We ran DFT-r2SCAN on orthorhombic LiCu₆Al₆ (Immm) and found that its formation enthalpy is -0.25 eV atom⁻¹.
We ran r2SCAN+rVV10 on AlNS2Cl4 (Pnma) and found that its formation enthalpy is -0.88 eV atom⁻¹.
We ran DFT-r2SCAN on monoclinic Sc₄GaAsTe₂ (P2/m) and found that its formation enthalpy is -1.23 eV atom⁻¹.
When monoclinic SbH₄PO₄F₆ (C2/c) is calculated with r2SCAN+rVV10, the formation enthalpy is -2.01 eV atom⁻¹.
We ran DFT-r2SCAN on monoclinic Fe₄NiPd₃ (C2/m) and found that its formation enthalpy is -0.04 eV atom⁻¹.
When rhombohedral TaBTe (R3̄m) is calculated with r2SCAN+rVV10, the formation enthalpy is -0.55 eV atom⁻¹.
We ran DFT-r2SCAN on hexagonal Ca₂Au₃In₆ (P6̄2m) and found that its formation enthalpy is -0.49 eV atom⁻¹.
When BaSr (P-6m2) is calculated with DFT-r2SCAN, the formation enthalpy is -0.04 eV atom⁻¹.
When monoclinic Rb₃PbCe₂S₆ (C2/m) is calculated with r2SCAN+rVV10, the formation enthalpy is -1.76 eV atom⁻¹.
We ran DFT-r2SCAN on monoclinic V₄Cr₂Si₃C₃ (C2/c) and found that its formation enthalpy is -0.42 eV atom⁻¹.
We ran r2SCAN+rVV10 on monoclinic Rb₃NpSb₂Te₆ (C2/m) and found that its formation enthalpy is -0.88 eV atom⁻¹.
We ran DFT-r2SCAN on orthorhombic TaVSn (Cmcm) and found that its formation enthalpy is -0.04 eV atom⁻¹.
We ran DFT-r2SCAN on La4Zn5Ge6 (Cmc21) and found that its formation enthalpy is -0.67 eV atom⁻¹.
We ran DFT-r2SCAN on tetragonal FeNiCu₂ (P4mm) and found that its formation enthalpy is 0.03 eV atom⁻¹.
We ran DFT-r2SCAN on orthorhombic FePt (Pmma) and found that its formation enthalpy is -0.30 eV atom⁻¹. When FePt (P4/mmm) is measured, the formation enthalpy is -46 kJ/mol (high-temperature direct synthesis calorimetry).
When monoclinic BaRh₂Ge₂ (P2₁/c) is calculated with DFT-r2SCAN, the formation enthalpy is -0.81 eV atom⁻¹.